DFT results

InCsTe$_{2}$ in No. 61, temperature: 300 / Boltzmann equation in PET-MAD, on a structure that the potential relaxed and DFT didn't / mean ratio of phonon linewidth to phonon frequency at 300 K from the Boltzmann equation with MLIP force constants: 8.53 %
Mg$_{2}$AsI$_{6}$Br in No. 12 / r2SCAN with independent particles and HSE06's gap, at 589 nm / refractive-index anisotropy Δn at 589 nm (when below the direct energy gap): 0.225 / sub-direct-gap refractive index n(589 nm): 2.37
GaNbO4 in C2/m / r2SCAN+rVV10 / formation energy from the elements: -2.60 eV atom⁻¹
Sn$_{4}$CaTe$_{5}$ in No. 87, temperature: 300 / PBEsol / maximum directional κ$_{lat}$ at T = 300 K from the phonon BTE with PBEsol force constants: 2.88 W/(m K) / average lattice thermal conductivity of the isotopically pure crystal at 300 K (BTE, PBEsol): 2.31 W/(m K) / proportion of heat-carrying phonon scattering caused by 4-phonon interactions at 300 K (Peierls-Boltzmann equation, DFT-PBEsol): 20.6 % / phonon mean free path at 50% cumulative lattice thermal conductivity at 300 K (BTE, PBEsol): 9.4 nm / κ$_{L}$ along a at 300 K (PBEsol, phonon BTE): 2.00 W/(m K) / κ$_{L}$ along b at 300 K (BTE, PBEsol): 2.00 W/(m K)
gold monosulfide in No. 14, temperature: 600, bands: hse06, carriers: holes, doping: 19 / AMSET without the carriers' screening of phonons (r2SCAN's bands fitted to HSE06's, with spin-orbit coupling) / p-type carrier mobility at 600 K computed with AMSET: 38 cm² V⁻¹ s⁻¹ / hole mobility μ$_{h}$ at 600 K along the second-highest-mobility axis (AMSET): 39 cm² V⁻¹ s⁻¹ / Fröhlich scattering fraction for holes in the impurity-free crystal at 600 K: 61 % / hole POP scattering rate at 600 K (undoped crystal): 20.0 per ps / μ$_{p}$ from AMSET at 600 K and 10¹⁹ holes/cm³: 26 cm² V⁻¹ s⁻¹ / σ (p = 10¹⁹ cm⁻³, 600 K, AMSET): 41 S/cm
NdGd3Ge4O14 in R-3m, No. 166 / HSE06, on the structure from r2SCAN / ε$_{inf}$: 4.08
Cu2SiO3 in Cmc21 / r2SCAN / atomic volume: 11.9 Å³ per atom
Fe$_{2}$BaN$_{2}$ in No. 15 / r2SCAN / formation energy from the elements: -0.51 eV atom⁻¹
ZnLa$_{2}$O$_{4}$ in No. 62 / DD-r2SCANH with spin-orbit coupling / calculated E$_{g}$: 5.35 eV
W$_{2}$TaTlSe$_{6}$ in No. 189 / r2SCAN+rVV10 / ρ$_{calc}$: 8.25 g/cm3 / decomposition energy ΔE$_{d}$ (compound minus competing phases): 5 meV per atom / cohesive energy of the solid: 5.05 eV atom⁻¹
B$_{4}$As$_{3}$P in No. 121 / G0W0 with spin-orbit coupling / calculated E$_{g}$: 1.98 eV
Lu2O3 in R-3c, (01-12) surface / r2SCAN / valence band maximum below the vacuum level: 4.89 eV
SnLa$_{2}$S$_{5}$ in No. 55 / r2SCAN+rVV10 with independent particles and HSE06's gap, where absorption reaches 1 per μm (remark: by direct transitions alone, 0.18 eV above the indirect gap) / absorption onset (α = 1 μm⁻¹): 0.76 eV
Al$_{2}$InS$_{4}$ in No. 227 / r2SCAN / formation energy from the elements: -0.93 eV atom⁻¹
ErLi$_{2}$NaO$_{3}$ in No. 14 / r2SCAN / atomic volume: 10.8 Å³ per atom
GaCoGe in No. 216, (3 3 1) surface, spin polarization neglected / r2SCAN / specific surface energy: 1.32 J/m^2
Pb$_{4}$PoTe$_{3}$ in No. 221 / r2SCAN+rVV10 / minimum optical vibrational frequency: 19 cm^-1 / wavenumber of the highest vibrational mode at the Brillouin zone center with TO–LO splitting: 112 cm^-1
Pb$_{2}$Hg in No. 164 / r2SCAN / decomposition energy ΔE$_{d}$ (compound minus competing phases): 20 meV per atom / Fermi-level density of states: 0.45 per eV per atom
KNaPb2Mg2In2Se8 in C2/m / a learned potential, harmonic, on a structure that the potential relaxed and DFT didn't / lowest Γ-point optical phonon frequency from a machine-learned potential (negative if imaginary): 28 cm^-1 / maximum phonon frequency at Γ from a machine-learned interatomic potential (no NAC): 272 cm^-1 / lowest cell-doubling zone-boundary phonon frequency (MLIP, imaginary modes shown as negative): -31 cm^-1 / frequency of the most unstable phonon mode with a machine-learned interatomic potential (negative, or 0 if all modes are stable): -31 cm^-1 / maximum phonon frequency (machine-learning potential): 282 cm^-1
Sn$_{2}$PtPdZr$_{2}$ in No. 115, temperature: 300 / Boltzmann equation in r2SCAN / mean phonon thermal conductivity at 300 K calculated with the r2SCAN functional: 12.7 W/(m K) / worst-direction phonon thermal conductivity k$_{ph}$ at 300 K (Boltzmann transport, r2SCAN): 11.88 W/(m K) / ratio of κ$_{L}$ in the most conductive direction to that in the least conductive at 300 K (Boltzmann transport, r²SCAN): 1.10 / mean fractional phonon linewidth at T = 300 K from r²SCAN Boltzmann transport calculations: 0.38 % / proportion of κ$_{L}$ due to wave-like phonon tunnelling at 300 K (Boltzmann equation, r2SCAN): 0.42 %
TaHfCN in No. 166 / r2SCAN, from the optical spectrum / Drude plasma energy ħω_p: 6.92 eV
LaSrSe$_{2}$ in No. 123 / r2SCAN+rVV10 / magnetization M: 0.00 μB/atom
Sn$_{2}$Rh$_{3}$TiZr$_{2}$Li$_{3}$Ge in No. 119 / MPB, on r2SCAN+rVV10 with the gap of HSE06 / smallest centre-to-centre separation of a waveguide pair at λ = 1550 nm: 771 nm
Sc$_{3}$YO$_{6}$ in No. 206, temperature: 300 / Boltzmann equation in PET-MAD, on a structure that the potential relaxed and DFT didn't / proportion of lattice thermal conductivity due to interband phonon tunnelling at 300 K (Boltzmann transport, machine-learned interatomic potential): 11.24 % / MLIP-BTE ratio of four-phonon to total scattering for heat-conducting modes at T = 300 K: 2.9 % / phonon MFP at 50% of cumulative κ$_{L}$ at 300 K from the Boltzmann transport equation with an MLIP: 61.3 nm / κ$_{L}$ along a at 300 K (MLIP, BTE): 7.97 W/(m K) / phononic thermal conductivity κ$_{ph}$ parallel to the crystallographic b axis at 300 K from the BTE with a machine learning potential (MLP): 7.97 W/(m K) / c-axis κ$_{lat}$ at 300 K from Boltzmann transport with a machine-learned force field: 7.97 W/(m K)
Mo$_{4}$P$_{3}$Te$_{2}$ in No. 160, spin-orbit: if heavy / the bands' velocities (r2SCAN, with PBEsol's spin-orbit correction) / Drude plasma energy at the r2SCAN level, with any correction for the spin-orbit interaction: 2.98 eV
pyrite ferrous disulfide / r2SCAN / r2SCAN phonon thermal conductivity in the a direction at 300 K from Boltzmann transport theory: 42.59 W/(m K) / r2SCAN lattice thermal conductivity κ$_{L}$ in the b direction at 300 K from the phonon Boltzmann equation: 42.59 W/(m K) / c-axis κ$_{lat}$ at 300 K from first-principles Boltzmann transport (r²SCAN): 42.59 W/(m K) / thermal-conductivity-weighted median phonon mean free path at 300 K from r2SCAN BTE calculations: 52.8 nm / isotopically pure average lattice thermal conductivity at 300 K (r2SCAN, BTE): 46.26 W/(m K) / four-phonon scattering fraction for heat-carrying modes at 300 K from the Boltzmann transport equation with r2SCAN: 7.0 %; vs expt.: thermal conductivity 38.9 W/(m K) (pyrite, single crystal, 295 K), thermal conductivity 48 W/(m K) (300 K, steady-state longitudinal heat flow)
La3Pd6Ga2 in Im-3m / r2SCAN / formation energy from the elements: -0.84 eV atom⁻¹
KAgTa2Si4O14 in P21 / HSE06 / calculated E$_{g}$^dir: 5.47 eV / bandgap calculated with spin–orbit coupling (SOC): 5.45 eV
BiCsO$_{3}$ in No. 221 / r2SCAN / bulk modulus: 94 GPa
tetragonal thallium indium telluride in No. 140, temperature: 600, bands: hse06, carriers: electrons, doping: 19 / AMSET without the carriers' screening of phonons (r2SCAN's bands fitted to HSE06's, with spin-orbit coupling) / Seebeck coefficient calculated with AMSET at 600 K and an electron concentration of 10¹⁹ cm⁻³: -389 uV/K / maximum n-type power factor at 600 K (AMSET): 18.1 μW/(cm K²) / peak n-type thermoelectric power factor S²σ at 600 K along the most favorable axis, from AMSET: 24.4 μW/(cm K²) / ratio of the maximum n-type power factor along the best axis to the worst-axis power factor at the same carrier concentration (AMSET, 600 K): 1.6 / peak n-type ZT at 600 K with an assumed lattice thermal conductivity: 0.68
Ga$_{2}$InRu in No. 31, temperature: 300, bands: hse06, carriers: holes, doping: 19 / strained cells' levels (r2SCAN, without spin-orbit coupling) / deformation potential E$_{def}$ of the valence band: 1.3 eV
Ti$_{4}$La$_{2}$PbO$_{12}$ in No. 139 / HSE06 / ε$_{inf}$: 5.60 / frequency of the lowest Γ-point optical mode: -114 cm^-1 / wavenumber of the highest vibrational mode at the Brillouin zone center with TO–LO splitting: 827 cm^-1